Ta4C2N (R-3m), dilute Ca solute | r2SCAN | heat of solution of Ca -0.87 eV | heat of solution of Ca at saturation 0.13 eV | change of volume by one atom of Ca 3.7 Å³
Ba5SiO4Br6 (C2/c) | r²SCAN+rVV10 | density 4.88 g/cm³ | energy above competing phases -6 meV/atom | cohesive energy 5.17 eV/atom
monoclinic Ba2Zr3S8 (C2/m) | r2SCAN | formation energy -2.03 eV per atom
monoclinic Ta2Te3 (C2/m) | r²SCAN+D4 | barrier to sliding 1.83 meV/Å² | barrier to sliding, at the harder gap if there are two 1.83 meV/Å²
MoGe2 (P6222), (10-11) surface | r2SCAN | surface energy 1.32 J/m²
tetragonal Bi2O2Se (I4/mmm) | HSE06 | formation energy -0.90 eV per atom; vs experiment: formation enthalpy -438 kJ/mol, or -0.907 eV per atom (give or take 0.035, at 298 K, from decomposition pressures)
orthorhombic LaNiIr (Imma) | r2SCAN | formation energy -0.57 eV per atom
monoclinic CsInI2 (P2_1/m) | HSE06 | calculated least direct gap 3.52 eV | calculated band gap with spin-orbit coupling 3.21 eV
monoclinic BiAl(BO3)2 (C2) | HSEsol | calculated least direct gap 5.99 eV | calculated band gap with spin-orbit coupling 5.25 eV | density 4.27 g/cm³ | energy above competing phases 52 meV/atom
orthorhombic Y3Au (Pnma) | r2SCAN | bulk modulus 52 GPa
rhombohedral CdInSbTe (R3m), (11-20) surface | RPBE (remark: relaxed again to a volume 10% larger than its try's) | adsorption energy of O by RPBE 1.23 eV | adsorption energy of CO by RPBE -0.04 eV | adsorption energy of O less that of CO by RPBE 1.27 eV
ErCrF6 (Fm-3m) | r²SCAN+U | volume 16.6 Å³ per atom
L12 ZrIr3 (Pm-3m) | r2SCAN | magnetic moment 0.00 μB per atom
rhombohedral BiCdO3 (R3) | G₀W₀@r²SCAN | calculated band gap by G0W0 1.91 eV
orthorhombic RaLaAuS3 (Cmcm) | HSE06 | calculated least direct gap 2.60 eV
monoclinic Th2Re2Si2C (C2/m), (20-1) surface | RPBE | adsorption energy of H by RPBE -0.526 eV
monoclinic ZrTi4N (C2/c) | PBEsol | formation energy -0.68 eV per atom
monoclinic La7Ir5 (C2/m) | r²SCAN+rVV10 | density 9.74 g/cm³ | energy above competing phases 26 meV/atom | cohesive energy 6.32 eV/atom | states at Fermi level 0.59 per eV per atom
monoclinic CdZn2Se3 (Cc) | HSE06 with spin-orbit coupling where it matters, at 300 K | density-of-states mass of the holes in HSE06 0.92 mₑ
tetragonal CaMn2F6 (P4_2/mnm) | r2SCAN | shear modulus 27 GPa | Young's modulus 74 GPa
orthorhombic BaHfF6 (Cmme) | HSE06 | calculated band gap 9.53 eV
orthorhombic ZrNiGe (Pnma), (101) surface | the study of a molecule's splitting in DFT (r²SCAN, on a path from the gas that only a learned potential relaxed) (remark: on (101)) | barrier to splitting gaseous H2 in r2SCAN 0 eV
orthorhombic ordered PbZr0.4Ti0.6O3 (Pmm2), C interstitial | r²SCAN, against HSE06's band edges | defect's donor level, below the conduction-band bottom 1.01 eV | defect's acceptor level, above the valence-band top 2.34 eV | defect's deepest level, from the nearer band edge 1.01 eV
tetragonal TiAuGa2 (P4/mmm) | r2SCAN | bulk modulus 131 GPa
rhombohedral Sc4Pt3Zn (R-3m) | r2SCAN | elongation of the equilibrium shape 1.01 | flatness of the equilibrium shape 1 | mean surface energy of the equilibrium shape 1.325 J/m² | formation energy of a 5 nm particle -0.916 eV per atom | sphericity of the equilibrium shape 0.95
tetragonal Au6InAl2 (I4/mmm) | r²SCAN+rVV10 | magnetic moment 0.00 μB per atom
monoclinic Sr3Ga2As4 (C2/c), C incorporated on the As sublattice | a hydrogen-like model (on r²SCAN+rVV10's band mass) (remark: a hydrogen-like estimate) | depth of C's deepest level 0.01 eV | C's acceptor level above the valence-band top 0.01 eV
orthorhombic ordered MgSn0.5Ge0.5N2 (Pmn2_1) | HSE06 | calculated least direct gap 2.78 eV | calculated band gap with spin-orbit coupling 2.78 eV | density 4.85 g/cm³ | energy above competing phases 19 meV/atom
C5H4O2N4 (P-1) | r²SCAN+rVV10 | formation energy -0.04 eV per atom
orthorhombic Sr2Pd3Sb2As (Immm), (017) surface | r2SCAN | surface energy 0.80 J/m²
tetragonal ordered Hg0.2Cd0.8Te (I-4) | r2SCAN | magnetic moment 0.00 μB per atom
tetragonal RbAg6Te2 (P4/mmm) | r²SCAN+rVV10 | volume 24.3 Å³ per atom